{"formula": "cubic Al16Sb15Te", "sg": "#217", "xc": "DFT-r2SCAN", "volume per atom [Å3/atom]": 29}
{"formula": "rhombohedral TiNbCN", "sg": "#160", "xc": "DFT-r2SCAN", "volume per atom [Å3/atom]": 10}
{"formula": "monoclinic YTe3", "sg": "#11", "xc": "r2SCAN+rVV10", "volume per atom [Å3/atom]": 33}
{"formula": "cubic Sn(PF6)2", "sg": "#227", "xc": "HSE06+D3", "volume per atom [Å3/atom]": 17}
{"formula": "PbWO4-III", "xc": "DFT-r2SCAN", "volume per atom [Å3/atom]": 14, "experimental value": "PbWO4 (I41/a): volume 14.87 Å³/atom (1 K, diffraction)"}
{"formula": "tetragonal Sr3LaGa2Ir2As2O6", "sg": "#99", "xc": "DFT-r2SCAN", "volume per atom [Å3/atom]": 15}
{"formula": "Sr3SnO4", "sg": "I-43m", "xc": "DFT-r2SCAN", "volume per atom [Å3/atom]": 17}
{"formula": "triclinic FeAl2(PO4)3", "sg": "#2", "xc": "r2SCAN+U", "volume per atom [Å3/atom]": 11}
{"formula": "WRe2C", "sg": "P63/mmc", "xc": "DFT-r2SCAN", "volume per atom [Å3/atom]": 13}
{"formula": "orthorhombic Sc4As3Se", "sg": "#65", "xc": "DFT-r2SCAN", "volume per atom [Å3/atom]": 20}
{"formula": "tetragonal K2MgZnH2F4", "sg": "#139", "xc": "r2SCAN+rVV10", "volume per atom [Å3/atom]": 13}
{"formula": "monoclinic Bi2MgO2F4", "sg": "#14", "xc": "DFT-HSE06", "volume per atom [Å3/atom]": 13}
{"formula": "orthorhombic Ti3GeO8", "sg": "#65", "xc": "r2SCANh", "volume per atom [Å3/atom]": 10}
{"formula": "CuO", "sg": "Pbcm", "xc": "r2SCAN+U", "volume per atom [Å3/atom]": 10, "experimental value": "CuO (C2/c): volume 10.13 Å³/atom (diffraction)"}
{"formula": "orthorhombic Na3BiSe3", "sg": "#62", "xc": "r2SCAN+rVV10", "volume per atom [Å3/atom]": 26}
{"formula": "In2SnTe2Se2", "sg": "P-3m1", "xc": "r2SCAN+rVV10", "volume per atom [Å3/atom]": 34}
{"formula": "AuIn2", "sg": "R-3m", "xc": "DFT-r2SCAN", "volume per atom [Å3/atom]": 24, "experimental value": "AuIn2 (Fm-3m): volume 22.91 Å³/atom (diffraction)"}
{"formula": "tetragonal Na2AgAl4Ge2", "sg": "#139", "xc": "DFT-r2SCAN", "volume per atom [Å3/atom]": 20}
{"formula": "monoclinic Co3RuB5", "sg": "#8", "xc": "DFT-r2SCAN", "volume per atom [Å3/atom]": 9}
{"formula": "orthorhombic BaTi2O5", "sg": "#63", "xc": "DFT-r2SCAN", "volume per atom [Å3/atom]": 13, "experimental value": "BaTi2O5 (C2): volume 12.70 Å³/atom (293 K, diffraction)"}
{"formula": "monoclinic SrAlTh2TaO9", "sg": "#4", "xc": "DFT-r2SCAN", "volume per atom [Å3/atom]": 12}
{"formula": "monoclinic Sr8Be2GeSi5B4O28", "sg": "#3", "xc": "DFT-r2SCAN", "volume per atom [Å3/atom]": 12}
{"formula": "orthorhombic SrSn4", "sg": "#63", "xc": "DFT-r2SCAN", "volume per atom [Å3/atom]": 29, "experimental value": "volume 28.32 Å³/atom (293 K, diffraction)"}
{"formula": "Ag3AuSe2", "sg": "I4132", "xc": "DFT-HSE06", "volume per atom [Å3/atom]": 21, "experimental value": "volume 20.62 Å³/atom (diffraction)"}